crystal	space group	case	functional	remark	result	experimental value
ScIn₄AlN₆	Cm, No. 8	+1% uniaxial deformation along [100]	GGA-PBE	-	d_max from Al to its first coordination shell 2.002 Å; average lateral strain -0.309 %	-
InAlPBi	R3m, No. 160	-4.5% equibiaxial strain in (0001)	MACE-MPA-0 (machine-learned potential)	-	total energy per atom referenced to zero strain 35.41 meV per atom; average of the two in-plane principal stresses (tension taken as positive) -4.358 GPa	-
Cu₃Au₃Sn₂	P-6m2, No. 187	+1.6% (10-10) biaxial strain, out-of-plane dimension fixed	GGA-PBEsol	-	mean nearest-neighbor separation 2.755 Å; d_max from Au to its first coordination shell 3.254 Å	-
VMoGe₄	Pmc2₁, No. 26	-	LDA	-	cell volume per atom 15 Å³/atom	-
W₃Mo₄	R3m, No. 160	+0.75% uniaxial deformation along [0001]	GGA-PBEsol	-	electronic density of states near the Fermi level (within about 0.2 eV) 0.538 states/eV per atom; total energy per atom referenced to zero strain 0.753 meV per atom; uniaxial normal stress (compression negative) 2.312 GPa	-
Zr₂PtNiSn₂	R3m, No. 160	-	GGA-PBE	-	hole effective mass (harmonic mean over directions) 0.586 m_e	-
Zr₃Mn₈Zn	Cm, No. 8	-	GGA-PBE	-	maximum local spin moment 1.840 μ_B	-
AlAs	-	-	GFN1-xTB (tight binding)	-	Voigt–Reuss–Hill shear modulus 27.53 GPa; Hill-averaged Young's modulus 72.61 GPa; C11 89.77 GPa; C12 55.34 GPa; C44 37.71 GPa; Poisson's ratio ν_H in the Hill approximation 0.319	shear modulus = 42.4 GPa, Young's modulus = 116 GPa, C11 = 119.9 GPa (zincblende), C12 = 57.2 GPa (zinc blende, 300 K), C44 = 59.5 GPa (zinc blende, 300 K), Poisson's ratio = 0.27
InGa2As3	Imm2	+3% uniaxial strain along [001]	SevenNet-0 (machine-learned potential)	without LO-TO splitting	highest Γ-point phonon frequency 213 cm^-1	-
Pd4GeSi3	Pm	+1.2% biaxial strain in the (001) plane	GGA-PBE	-	cell volume per atom 16 Å³/atom	-
SiC₂	P-3m1, No. 164	-	r²SCAN	-	calculated energy gap 0.5 eV	-
tetradymite-type Sb₂SeTe₂	-	+1.6% (0001) biaxial strain, out-of-plane dimension fixed	vdW-DF-C09	-	calculated energy gap 0.0 eV	unstrained Sb2SeTe2 (R-3m): band gap = 0.34 eV (296 K, optical transmission)
ordered PbS₀.₅Se₀.₅	Pmmn, No. 59	-	GGA-PBEsol	-	lowest zone-center optical phonon frequency (negative if imaginary) 36.98 cm^-1	-
PbSrHfSnO₆	Pmmm, No. 47	-	MACE-MPA-0 (machine-learned potential)	-	lowest zone-center optical phonon frequency (negative if imaginary) -140.9 cm^-1	-
PtNiAl3	P3m1	at 8 GPa	TPSS	-	electronic density of states near the Fermi level (within about 0.2 eV) 0.207 states/eV per atom	-
Ta₅SiC₆	P31m, No. 157	-	r²SCAN	-	electronic density of states near the Fermi level (within about 0.4 eV) 0.338 states/eV per atom	-
SrBi2O6	P-31m	+3% uniaxial strain along [0001], other dimensions held	GGA-PBEsol	without LO-TO splitting	highest Γ-point phonon frequency 546 cm^-1	-
BaPbSn2O6	Imm2	-	HSE06@PBE	-	calculated energy gap 2.4 eV	-
ordered Cd₀.₅Zn₀.₅Te	P3m1, No. 156	-0.5% equibiaxial strain in (0001)	GGA-PBE	-	average electron effective mass 0.07 m_e	-
ordered Sn₀.₅Si₀.₅O₂	C2/m, No. 12	-	r²SCAN	doubtful	hole effective mass (harmonic mean over directions) 3.493 m_e	-
Ga₅InP₆	P3m1, No. 156	-	LDA	doubtful: it includes the strain energy of another functional's geometry	E_f -0.3 eV/atom	-
Ti₂TaMoSi₄	Pmm2, No. 25	+1.5% equibiaxial strain in (001)	r²SCAN	-	cell volume per atom 15 Å³/atom	-
TaSi₂CGe₂	P3m1, No. 156	fixed PbSi₂CGe₂ cell	RPBE	-	electronic density of states near the Fermi level (within about 0.2 eV) 0.451 states/eV per atom	-
Mg₂Pb₄S₅Se	P3m1, No. 156	fixed Mg₂Cd₄S₅Se cell	GGA-PBE	-	hole effective mass (harmonic mean over directions) 0.622 m_e	-